DFT results

## Ta$_2$AgPdAl$_2$ (space group C2/m, monoclinic)
HSE06 results
average volume per atom: 15.9 A^3/atom

## WTiMoS$_6$ (space group P3m1, trigonal)
rVV10 results
average volume per atom: 18.8 A^3/atom

## Zn$_3$Ga$_3$Si$_2$TaO$_{14}$ (space group P321, trigonal)
r2SCAN results
average volume per atom: 11.0 A^3/atom

## Rh2CdHg3 (space group Cmmm), -1.5% uniaxial strain along [010]
SOGGA11 results
average volume per atom: 18.5 A^3/atom

## BaZrO$_3$ (space group I4/mcm, tetragonal), +3% isotropic strain within the (001) plane
PET-OMat-S+D3(BJ) (machine-learned potential) results
average volume per atom: 15.6 A^3/atom
measured: unstrained BaZrO3 (Pm-3m): volume 14.73 Å³/atom (diffraction)

## In$_5$Ga$_2$P$_5$As$_2$ (space group R3m, rhombohedral), pressurized to 3 GPa
PET-OMat-S (machine-learned potential) results
average volume per atom: 24.5 A^3/atom

## Li$_2$SiN$_2$ (space group I4/mmm, tetragonal)
AM05 results
average volume per atom: 14.3 A^3/atom

## ordered Sn$_{0.5}$Ge$_{0.25}$Si$_{0.25}$ (space group R3m, rhombohedral), -3% isotropic strain within the (0001) plane
GFN1-xTB (tight binding) results
average volume per atom: 27.0 A^3/atom

## Ca3HgZn2Te6 (space group P3m1)
PET-OMat-S+D3(BJ) (machine-learned potential) results
average volume per atom: 36.1 A^3/atom

## ordered In$_{0.6}$Ga$_{0.4}$P$_{0.4}$Sb$_{0.6}$ (space group R3m, rhombohedral)
HSE06 results
average volume per atom: 28.9 A^3/atom

## LaAgMo$_2$O$_8$ (space group I$\bar{4}$, tetragonal)
PET-OMAD-S (machine-learned potential) results
average volume per atom: 13.9 A^3/atom

## K2RuClBr5 (space group I4mm)
r2SCAN results
remark: doubtful: it relaxed to a cell whose proportions differ from the given one's by over 8%
average volume per atom: 30.3 A^3/atom

## half-Heusler MgCuSb (space group F-43m)
WC results
average volume per atom: 20.0 A^3/atom
measured: volume 19.55 Å³/atom (diffraction)

## SrLaAgIn (space group F$\bar{4}$3m, cubic)
BEEF-vdW results
average volume per atom: 31.4 A^3/atom

## LiAg2NbS4 (space group P-42m)
LAK results
average volume per atom: 29.0 A^3/atom

## RuCuGa$_2$ (space group P4/mmm, tetragonal)
r2SCAN results
average volume per atom: 13.3 A^3/atom

## ordered Ge$_{0.125}$Si$_{0.875}$ (space group R3, rhombohedral)
GFN1-xTB (tight binding) results
average volume per atom: 20.5 A^3/atom

## BaCu$_2$P$_2$ (space group I4/mmm, tetragonal)
MS1 results
average volume per atom: 19.2 A^3/atom

## InAl$_2$N$_3$ (space group P3m1, trigonal)
PET-OMat-S (machine-learned potential) results
average volume per atom: 12.3 A^3/atom

## CSi$_5$ (space group I$\bar{4}$m2, tetragonal)
PBEsol results
average volume per atom: 16.3 A^3/atom

## Ti$_3$Fe (space group Immm, orthorhombic)
PBEsol results
average volume per atom: 14.4 A^3/atom

## ZrNi5 (space group Cmmm), -0.8% uniaxial strain along [010]
r2SCAN results
average volume per atom: 12.0 A^3/atom

## Cs$_2$BiSbN$_2$ (space group Cm, monoclinic)
PET-OMAD-S (machine-learned potential) results
average volume per atom: 36.7 A^3/atom

## ordered PbS$_{0.4}$Se$_{0.6}$ (space group I4/mmm, tetragonal), +1.5% isotropic strain within the (001) plane
mBEEF results
average volume per atom: 29.2 A^3/atom

## ordered ZrSb$_{0.5}$P$_{0.5}$ (space group P6$_3$/mmc, hexagonal)
HSE06 results
average volume per atom: 20.9 A^3/atom

## Cs2TeCl4IBr (space group I4mm)
PBEsol+D3 results
average volume per atom: 33.3 A^3/atom

## NiAlGa (space group Amm2, orthorhombic)
PET-OMat-S (machine-learned potential) results
average volume per atom: 15.2 A^3/atom

## Bi2OS2 (space group P4/nmm)
r2SCAN+D3(BJ) results
average volume per atom: 21.7 A^3/atom

## ordered Rb$_{0.5}$Na$_{0.25}$K$_{0.25}$H (space group Cmmm, orthorhombic)
PBEsol results
average volume per atom: 22.3 A^3/atom

## ordered Si$_{0.5}$Ge$_{0.5}$ (space group Imm2, orthorhombic), -1.6% isotropic strain within the (001) plane
Tersoff (force field) results
average volume per atom: 22.2 A^3/atom

## InGaZnO$_4$ (space group R3m, rhombohedral), -2% isotropic strain within the (0001) plane
vdW-DF3-opt2 results
average volume per atom: 11.6 A^3/atom

## CrB$_2$ (space group P6$_3$/mmc, hexagonal)
PBEsol results
average volume per atom: 7.7 A^3/atom
measured: CrB2 (P6/mmm): volume 7.82 Å³/atom (diffraction)